BaSrFeF6 (Aea2, No. 41) by r2SCAN → largest on-site spin moment 3.720 μ_B
NaAgCrF6 (P321) by r2SCAN → largest on-site spin moment 2.720 μ_B
cobalt chloride, free-standing 2D crystal, -0.75% uniaxial strain along a shortest lattice vector by PW91 → largest on-site spin moment 2.511 μ_B, E(ε) − E(0) 0.191 meV atom⁻¹, uniaxial stress as force per unit width (positive for tension) -0.230 N/m
thortveitite-type manganese pyrophosphate by r2SCAN → largest on-site spin moment 4.569 μ_B
MnTiO3 (R3c), at 8 GPa by PBE+U → largest on-site spin moment 4.045 μ_B [measured: MnTiO3 (R3c) at ambient pressure: ordered moment 3.9 μB (for Mn, at 2 K, by neutron diffraction)]
lead manganite (P6_3/mmc, No. 194) by LDA → largest on-site spin moment 2.068 μ_B
NaLiFeF4 (Imma) by r2SCAN → largest on-site spin moment 3.690 μ_B
Li2Mn5Si4O14 (P1, No. 1) by PBE+U → largest on-site spin moment 4.630 μ_B